First-principles data

With WC, we obtain for Ca3La3AlGa2Si3 [C2] an average DOS within approximately ±0.4 eV of the Fermi level of 0.576 states/eV per atom.
With DFT-r2SCAN, we obtain for orthorhombic As3In5O3 [Pmm2] a volume per atom of 26 Å³/atom.
Calculations on tetragonal BeHgP4Si2 [I-4] with DFT-PBEsol (remark: without LO-TO splitting) yield a highest-frequency Γ mode without LO–TO splitting of 532 cm-1.
Calculations on FeMn [Pm-3m] with DFT-r2SCAN (remark: doubtful) yield a calculated density of 7.829 g/cc, an average nearest-neighbor distance of 2.481 Å, an a of 2.864 Å and an average distance from the Fe site to its 8 nearest neighbors of 2.481 Å.
Calculations on GdIr3Pt2 [P6/mmm] with PBEsol+SOC yield an average DOS within approximately ±0.2 eV of the Fermi level of 0.850 states/eV per atom, a largest local magnetic moment (spin contribution) of 6.731 μB and a magnitude of the largest atomic orbital magnetic moment of 0.061 μB.
Calculations on monoclinic dicopper tin trisulfide with HISS yield a calculated band gap Eg of 1.4 eV.
With r2SCAN+D4, we obtain for trigonal Al4As3In2P3 [P3m1] an E_f of -0.5 eV atom⁻¹.
Calculations on AgAuSn8 [C222] (-2% biaxial strain in the (100) plane) with BEEF-vdW (remark: doubtful: it relaxed to a cell whose proportions differ from the given one's by over 8%) yield an average DOS within approximately ±0.2 eV of the Fermi level of 0.505 states/eV per atom, a strain energy of 3.436 meV atom⁻¹ and an average in-plane stress (σxx + σyy)/2 (tensile > 0) of -0.873 GPa.
With RPA@r2SCAN, we obtain for rhombohedral tantalum molybdenum nitride (TaMo2N3) [R32] an energy relative to the composition-weighted average of MoN and TaN in their P-6m2 forms of -0.079 meV atom⁻¹.
With DFT-HSE06, we obtain for trigonal barium iridium palladium oxide (BaIrPdO6) [P312] (ε_biax = -2.4% in the (0001) plane) a calculated band gap Eg of 1.6 eV.
Calculations on trigonal HgS5SeZn5 [P3m1] with DFT-PBEsol (remark: doubtful) yield a static dielectric constant of 11.
Calculations on trigonal tungsten tantalum niobium carbide (WTaNb2C2) [P3m1] with DFT-HSE06 (remark: doubtful: it includes the strain energy of another functional's geometry) yield an E_f of -0.6 eV atom⁻¹.
Calculations on tetragonal barium tin phosphide (Ba4SnP) [P4/mmm] with PET-MAD-S 1.6 (machine-learned potential) yield an elastic stiffness c44 of 4.98 GPa, a ν_VRH of 0.345, a polycrystalline longitudinal sound velocity of 2.915 km/s, an aggregate shear-wave velocity VS of 1.418 km/s and a θD from the mean sound velocity of 135.6 K.
Calculations on tetragonal Hf-Ta-Mo compound Hf2TaMo3 [P4mm] with TM yield an E_f of -0.1 eV atom⁻¹.
With MACE-MPA-0 (machine-learned potential), we obtain for SiO2 [P1] an E_f of -2.9 eV atom⁻¹. Experiment gives SiO2 (alpha quartz, P3121) a formation enthalpy of -910.94 kJ/mol.
Calculations on tetragonal Ti-Nb-Ru compound Ti2Nb2Ru [I4/mmm] with DFT-HSE06 (remark: without LO-TO splitting) yield a highest-frequency Γ mode without LO–TO splitting of 336 cm-1.
Calculations on orthorhombic Y-Pd compound YPd [Cmcm] with DFT-HSE06 yield a lowest Γ-point phonon frequency excluding acoustic modes (imaginary reported as negative) of 91.89 cm-1.
With r2SCAN+SOC, we obtain for Al4Se3Po2 [C2/m] an E_f of -0.4 eV atom⁻¹.
Calculations on orthorhombic magnesium scandium aluminum oxide (MgScAlO4) [Imma] with DFT-PBEsol yield a volume per atom of 11 Å³/atom.
With DFT-HSE06, we obtain for skutterudite cobalt triantimonide a calculated lowest direct bandgap of 0.786 eV. Measurements on it find a band gap of 0.03 eV (skutterudite, ultraviolet photoemission spectroscopy).
Calculations on monoclinic Ba4SSr2Te5 [Cm] with DFT-PBEsol (remark: doubtful) yield an average electron effective mass of 0.36 m₀.
Calculations on LaAlGe [P-6m2] with MACE-MPA-0 (machine-learned potential) yield a volume per atom of 24 Å³/atom. As measured, LaAlGe (I41md) has a volume of 23.23 Å³/atom (diffraction).
Calculations on rhombohedral ordered Ca2NCl0.5I0.5 [R-3m] (ε_biax = +2.4% in the (11-20) plane) with SevenNet-l3i5 (machine-learned potential) (remark: without LO-TO splitting) yield a highest-frequency Γ mode without LO–TO splitting of 396 cm-1.
With TM, we obtain for monoclinic yttrium aluminum indium nitride (Y3Al2InN6) [C2/m] a harmonic average of the effective mass of holes over crystal directions of 0.600 m₀.